DFT results

rhombohedral ScInS2 (space group R-3m, #166)
functional: HSE06
calculated band gap: 0.8 eV

monoclinic ordered MgTe0.8S0.2 (space group P2_1/m, #11)
functional: r2SCAN+rVV10
enthalpy of formation: -1.1 eV per atom

rhabdophane-type YPO4
functional: r²SCAN
ion-clamped dielectric constant (r²SCAN): 2.77

triclinic W3Se5S5(001) surface (space group P1, #1)
functional: r2SCAN+rVV10
surface energy σ: 0.1 J m-2

TaPtTe3 (space group C2/m)
functional: r2SCAN+rVV10
net magnetization: 0.0 μ_B/atom

monoclinic ReSiO4 (space group C2/m, #12)
functional: HSE06
V/N: 9 Å3/atom

YVO4 (space group I41/amd)
functional: HSE06
calculated band gap: 4.5 eV
observed: optical gap = 3.7 eV (powder, 295 K, inflection point of the photoluminescence excitation edge)

tetragonal ZrVZn (space group P-4m2, #115)
functional: r²SCAN
net magnetization: 0.0 μ_B/atom

rhombohedral MnFe2Co2 (space group R-3m, #166)
functional: r²SCAN
D_calc: 8.02 g/cm^3
E_compound − E_competing phases: 66 meV atom⁻¹
E_coh per atom: 4.55 eV per atom
DOS(EF): 0.32 per eV per atom

monoclinic Ba3GaTiN4 (space group P2_1/c, #14)
functional: r²SCAN
enthalpy of formation: -1.0 eV per atom

trigonal Al3CO2 (space group P3, #143)
functional: r2SCAN+rVV10
D_calc: 3.33 g/cm^3
E_compound − E_competing phases: 134 meV atom⁻¹
E_coh per atom: 5.93 eV per atom
DOS(EF): 0.03 per eV per atom

trigonal LaMnRhO4 (space group P3, #143)
functional: r2SCAN+U
remark: the magnetic order is undecided
largest site-resolved magnetic moment: 4.18 μB
μ_0M_s: 0.08 T
energy of the lowest non-ferromagnetic order relative to the ferromagnetic state: -81 meV per magnetic atom

orthorhombic ScGaTe2Se (space group Pnma, #62)
functional: r2SCAN+rVV10
net magnetization: 0.0 μ_B/atom

monoclinic Nb3Mo2C (space group P2_1/m, #11)
functional: r²SCAN
calculated band gap: 0.0 eV

monoclinic Cr2SnSe5 (space group C2/m, #12)
functional: r2SCAN+rVV10
D_calc: 5.82 g/cm^3
E_compound − E_competing phases: 17 meV atom⁻¹
E_coh per atom: 3.73 eV per atom
DOS(EF): 0.02 per eV per atom

orthorhombic YMo2N3 (space group Cmcm, #63)
functional: r²SCAN
D_calc: 7.09 g/cm^3
E_compound − E_competing phases: 354 meV atom⁻¹
E_coh per atom: 5.66 eV per atom
DOS(EF): 0.34 per eV per atom

tetragonal NaZnBi (space group P4/nmm, #129)
functional: r²SCAN
D_calc: 6.38 g/cm^3
E_coh per atom: 1.89 eV per atom
DOS(EF): 0.115 per eV per atom

orthorhombic Zr5N6 (space group Cmcm, #63)
functional: r²SCAN
rigidity modulus: 111 GPa
Young's modulus: 288 GPa

tetragonal Li4Mn4CN2S (space group P4/mmm, #123)
functional: r²SCAN
enthalpy of formation: -0.6 eV per atom

orthorhombic Ge2MoN4 (space group Imma, #74)
functional: r²SCAN
V/N: 11 Å3/atom

monoclinic SrGePN3 (space group P2_1, #4)
functional: r²SCAN
V/N: 14 Å3/atom

cubic NaPF6(320) surface (space group Fm-3m, #225)
functional: r²SCAN
surface energy σ: 0.2 J m-2

orthorhombic Ga2ReN3 (space group Pmc2_1, #26)
functional: r²SCAN
net magnetization: 0.0 μ_B/atom

monoclinic MnFeXeF8 (space group P2/m, #10)
functional: HSE06
calculated band gap: 0.0 eV

orthorhombic Sr3Tm2Si5 (space group Cmcm, #63)
functional: r²SCAN
remark: 4f moments left out; the magnetic order is undecided
net magnetization: 0.0 μ_B/atom

cubic Ba2NiThO6 (space group Fm-3m, #225)
functional: r²SCAN
net magnetization: 0.0 μ_B/atom

tetragonal BaMo2O6 (space group P4/m, #83)
functional: r²SCAN
net magnetization: 0.0 μ_B/atom

orthorhombic MnHf2MoN2 (space group Pmma, #51)
functional: r²SCAN
enthalpy of formation: -1.2 eV per atom

monoclinic Ca3NbO5 (space group C2/m, #12)
functional: r²SCAN
net magnetization: 0.0 μ_B/atom

Ti4GeSi7 (space group P-1)
functional: r²SCAN
rigidity modulus: 111 GPa
Young's modulus: 259 GPa

Cu2Ni3S4 (space group I-42d)
functional: r2SCAN+rVV10
enthalpy of formation: -0.3 eV per atom

wolframite-type InVO4 (space group P2/c, #13)
functional: r²SCAN
ion-clamped dielectric constant (r²SCAN): 6.15